DFT results

[r²SCAN+rVV10] Mg₂ScS₃ (P3̄m1): formation enthalpy = -1.8 eV per atom
[phonons at Γ and the response to a field (r²SCAN)] TiFeCoAl (F-43m), temperature: 300, bands: hse06, carriers: electrons, doping: 19: zero-frequency dielectric constant ε(0) given to AMSET = 53.0, effective polar optical phonon energy ħω_po = 45 meV
[r²SCAN+U] Cu₂Ti₂SnO₈ (C2/m): volumetric mass density = 5.19 g/cm^3, formation energy with respect to competing phases = 135 meV/atom
[DFT (r2SCAN)] MgAs₂ (I4₁22), (110) facet (remark: perhaps lowered by a distortion): surface formation energy = 0.9 J/m²
[strained cells' stresses (r²SCAN)] AcP (Fm3̄m), temperature: 900, bands: hse06, carriers: electrons, doping: 19: AMSET input longitudinal modulus = 129 GPa
[strained cells' stresses (r²SCAN)] ordered Hg₀.₅Zn₀.₅Te (I4̄2d): AMSET input longitudinal modulus = 70 GPa
[DFT (r2SCAN)] Cs₆Rb₂HfSnO₈ (Pc): lattice contribution to the thermal conductivity at 300 K, maximized over direction (Boltzmann equation, r2SCAN functional) = 0.60 W/m·K
[DFT (r2SCAN)] Sr4CdSi7 (R3): volumetric mass density = 3.75 g/cm^3, formation energy with respect to competing phases = 43 meV/atom, crystal binding energy relative to isolated atoms = 3.80 eV per atom, electronic DOS g(EF) = 0.04 per eV per atom
[r²SCAN+rVV10] MgGa₂As₂Se₄ (R3̄m): mean atomic volume = 24 Å³/atom
[a fit to the RPA's screening (on r²SCAN's bands)] MgAuInS3 (R3m): screening wavenumber = 1.24 Å⁻¹
[hybrid DFT (HSE06)] KCu3Se2 (P-3m1): theoretical band gap = 2.1 eV
[r²SCAN, of the electrons alone, at long wavelengths] TlInSe₂ (R3̄m): birefringence = 0.471, index of refraction (n) = 3.285; vs observed: TlInSe2 (I4/mcm): refractive index 3.26 (at 1150 nm, along c, Sellmeier fit to earlier ellipsometry data)
[DFT (r2SCAN)] Be7GeN6 (C222), (511) surface (remark: may be polar): surface formation energy = 1.9 J/m²
[DFT (r2SCAN)] MnGe₃O₈ (Cmmm): magnetic moment per atom = 0.0 Bohr magnetons per atom
[DFT (r2SCAN)] InNb₄O₅F (P4/mmm): net transport spin polarization along the majority-spin direction = 0.00 %, minimum directional plasma frequency = 0.77 eV, highest Drude plasma frequency along any direction = 3.06 eV, resistivity–mean free path product = 36.0 10⁻¹⁶ Ω m², resistivity × electron MFP, best axis = 25.1 10⁻¹⁶ Ω m², ρ × λ (worst-case axis) = 275.6 10⁻¹⁶ Ω m²
[rev-vdW-DF2] Ti2NbTe6 (P-31m): volumetric mass density = 6.66 g/cm^3, formation energy with respect to competing phases = 24 meV/atom, electronic DOS g(EF) = 0.66 per eV per atom